Calculated properties

SevenNet-0 (machine-learned potential) predicts that Mg5Cu2O7 [I4/mmm] has a C44 of 82.44 GPa. HSE06+D3(BJ) predicts that monoclinic InSe [C2/m] has a calculated band gap of 1.20 eV. When InSe (phase not stated) is measured, the band gap is 1.27 eV (single crystal, n-type, long-wavelength photoresponse cut-off, photocurrent spectrum cut-off). SCAN predicts that Y2MoN2O2 [P-6m2] has an electronic DOS in a window of about ±0.2 eV centered on the Fermi energy of 0.183 states/eV per atom and a maximum local spin moment of 1.038 μ_B. DFT-PBE predicts that GeSi4C5 [R3m] has a me* of 0.38 m_0. DFT-PBE gives Pt5InAs [P4/mmm] an a-axis length of 4.059 angstrom, a lattice constant c of 7.152 angstrom, a crystal density of 16.42 g/cm³ and an average distance from each atom to its closest neighbor of 2.639 angstrom. As measured, it has a = 3.997, c = 7.055 Å (tetragonal). HSE06@PBE gives GeSi11 [C2] ([100]–[010] shear strain: +2.25%) a calculated band gap of 0.99 eV. DFT-PBEsol gives thiospinel FeCo2S4 a crystal density of 5.247 g/cm³, an average distance from each atom to its closest neighbor of 2.121 angstrom, an a-axis length of 9.144 angstrom and a mean distance d_avg of the 4 nearest atoms from the Fe site of 2.077 angstrom. DFT (LDA) predicts that a two-dimensional (2D) nanosheet of Sn2Ge2P2IBr has a calculated band gap of 0.91 eV. WC gives CuMnP [P-62m] an electronic DOS in a window of about ±0.2 eV centered on the Fermi energy of 0.690 states/eV per atom, a degree of spin polarisation around EF of -35.59 % and a maximum local spin moment of 1.637 μ_B. DFT (r2SCAN) predicts that Mg3S2Se [Cm] has a calculated direct band gap of 3.682 eV. DFT (r2SCAN) gives AlGa2Sb3 [Imm2] (at p = 8 GPa) an a-axis length of 4.194 angstrom, a lattice parameter b of 12.57 angstrom, a lattice constant c of 5.918 angstrom, a crystal density of 5.662 g/cm³, an average distance from each atom to its closest neighbor of 2.560 angstrom and a mean distance d_avg of the 4 nearest atoms from the Sb site of 2.565 angstrom. AM05 predicts that Fe5B2Si [I4/mcm] (uniaxially strained by +1.5% along [001]) has a net magnetic moment μ of 1.10 μB per atom. In the lab, Fe5B2Si (I4/mcm) shows a net moment of 1.13 μB/atom (at 5 K, from the magnetisation in 5 T, on a polycrystal).